Computed values

GFN1-xTB (tight binding) gives Sn₅Si₉ [Imm2, no. 44] a volume of 25.6 Å³ per atom.

Measurements on unstrained KF (Fm-3m) find a volume of 19.11 Å³/atom (diffraction). DFT (LDA) predicts that rock-salt KF (+0.8% biaxial strain in the (001) plane) has a volume of 17.3 Å³ per atom.

DFT (LDA) gives WHfN [P31m, no. 157] a volume of 13.0 Å³ per atom.

DFT-PBEsol gives wurtzite SiGe [P63mc] a volume of 21.2 Å³ per atom.

PBE+U gives Fe₃MnRb₄F₁₂ [Cmmm, no. 65] a volume of 15.5 Å³ per atom.

DFT-PBEsol gives In2MgPb [P63/mmc] a volume of 27.8 Å³ per atom.

DFT-PBE gives NbTlSi₂ [P6₃mc, no. 186] a volume of 20.4 Å³ per atom.

PET-OMat-S (machine-learned potential) gives Ga₆ScLuN₈ [C2/m, no. 12] a volume of 10.6 Å³ per atom.

GFN1-xTB (tight binding) gives MoW₃Se₈ [Imm2, no. 44] (+0.5% biaxial strain in the (001) plane) a volume of 19.2 Å³ per atom.

Measurements on unstrained TiSrO3 (Pm-3m) find a volume of 11.91 Å³/atom (diffraction). rigid-ion Morse (force field) predicts that TiSrO₃ [Amm2, no. 38] (-1.5% uniaxial strain along [001]) (remark: doubtful) has a volume of 12.0 Å³ per atom.

MEAM (force field) gives MnFeNi6 [P4/mmm] (-1.2% biaxial strain in the (001) plane) a volume of 11.1 Å³ per atom.

PET-OMat-S (machine-learned potential) predicts that CrNbW₂N₄ [P3m1, no. 156] (-2% biaxial strain in the (0001) plane) has a volume of 9.8 Å³ per atom.

rigid-ion Morse (force field) gives Ti₃SrBa₂O₉ [Cmmm, no. 65] (-2% biaxial strain in the (001) plane) a volume of 12.4 Å³ per atom.

DFT-PBEsol gives CaMgMn2Bi4 [Pmm2] (at 2 GPa) a volume of 23.8 Å³ per atom.

PET-OMAD-S (machine-learned potential) gives Ta₂HfCaO₈ [P2, no. 3] (-2.4% uniaxial strain along [001]) a volume of 12.1 Å³ per atom.

When Zn17Lu2 (R-3m) is measured, the volume is 15.85 Å³/atom (diffraction). DFT-PBEsol predicts that Zn₁₇Lu₂ [R3̄m, no. 166] has a volume of 14.9 Å³ per atom.

In the lab, WCa3O6 (P21/c) shows a volume of 12.91 Å³/atom (diffraction). SevenNet-l3i5 (machine-learned potential) gives WCa₃O₆ [R3̄, no. 148] a volume of 14.4 Å³ per atom.

PET-OMat-S (machine-learned potential) predicts that Os₄Al₁₃ [C2/m, no. 12] (+0.75% uniaxial strain along [100]) has a volume of 15.6 Å³ per atom.

SCAN predicts that Li₆SbBi [R3̄m, no. 166] (+1% biaxial strain in the (0001) plane) has a volume of 18.3 Å³ per atom.

CHGNet 0.3.0 (machine-learned potential) gives VIr₂RuO₈ [Cmm2, no. 35] a volume of 10.8 Å³ per atom.

When WNiSr2O6 (I4/m) is measured, the volume is 12.22 Å³/atom (diffraction). DFT-PBEsol gives cubic WNiSr₂O₆ a volume of 12.0 Å³ per atom.

DFT-PBEsol predicts that SnNiAg₂ [Fm3̄m, no. 225] has a volume of 16.3 Å³ per atom.

DFT-r2SCAN predicts that HfNbN2 [P-6m2] (+2% uniaxial strain along [11-20]) has a volume of 11.2 Å³ per atom.

PET-OMat-S (machine-learned potential) predicts that LaAu₃SiAl [P2/m, no. 10] has a volume of 19.9 Å³ per atom.